PBEsol gives Mo2IrCu (P4mm) a volume of 14.2 A^3/atom.
As measured, GaAs (F-43m) at ambient pressure has a volume of 22.59 Å³/atom (diffraction). PET-OMat-S+D3(BJ) (machine-learned potential) predicts that zinc-blende GaAs (F-43m) (at 8 GPa) has a volume of 20.8 A^3/atom.
In experiments on unstrained IrO2 (P42/mnm), the volume is 10.68 Å³/atom (diffraction). PBEsol predicts that IrO₂ (iridium oxide) (P4₂/mnm) (under biaxial strain of +1.6% in the (001) plane) has a volume of 10.7 A^3/atom.
In experiments on ZrAg (P4/nmm), the volume is 19.85 Å³/atom (diffraction). PBEsol predicts that B11 ZrAg (P4/nmm) has a volume of 19.4 A^3/atom.